Simulation summary

LDA run on InSbSeTe2 (R3m, #160), atomically thin sheet, 2-layer slab finished: calculated band gap = 0.00 eV
PBEsol run on Mn2InB2 (Cmmm, #65), (100) surface, 7.2 Å thick film (remark: doubtful) finished: calculated band gap = 0.00 eV
HSE06@PBE run on NbNO (I41md, #109), (110) surface, 5.6 Å thick film finished: calculated band gap = 3.33 eV; vs lab value: NbNO (P21/c): band gap = 2.1 eV (film)
PW91 run on boron arsenide (P3m1, #156) finished: calculated band gap = 0.51 eV; vs lab value: BAs (zincblende, F-43m): band gap = 1.82 eV
r2SCAN run on antiperovskite Sc3AlC finished: calculated band gap = 0.00 eV
HSE06@PBE run on ordered ZnSe0.2Te0.8 (I-4, #82), (100) surface, 9.5 Å thick film finished: calculated band gap = 2.17 eV
PBEsol run on In2SbBi (P21/m, #11) finished: calculated band gap = 0.00 eV
LDA run on Ti2CN (R-3m, #166), (11-20) surface, 4.5 Å thick film finished: calculated band gap = 0.00 eV
HSE06@PBE run on InGaBAl3N6 (Cm, #8) (remark: doubtful: the cells may differ in a second way, such as a distortion that only some of them made, so their differences needn't come from the stated change) finished: calculated band gap = 3.17 eV
HSE06 run on In3P2Sb (Imm2, #44), (010) surface, 6.4 Å thick film finished: calculated band gap = 0.68 eV
RPBE run on ordered InP0.5As0.5, (11-20) slab, roughly 10 Å in thickness, a {110} face of the cubic parent, outermost indium substituted with aluminum finished: calculated band gap = 0.00 eV
PBE+D3(BJ) run on Janus PtSSe (P3m1, #156), atomically thin sheet, 3-layer slab finished: calculated band gap = 0.00 eV
PBE run on SnSiO4 (Pnc2) finished: calculated band gap = 2.64 eV
PBEsol run on chalcopyrite copper gallium selenide (I-42d, #122), (110) surface, 17.7 Å thick film finished: calculated band gap = 0.69 eV; vs lab value: bulk CuGaSe2 (chalcopyrite, I-42d): band gap = 1.68 eV
AM05 run on β-TaNO (P21/c, #14), (010) surface, 7.5 Å thick film (remark: doubtful) finished: calculated band gap = 0.00 eV; vs lab value: bulk TaNO (P21/c): band gap = 2.4 eV
HSE06@PBE run on InAlO3 (R3c, #161) finished: calculated band gap = 4.06 eV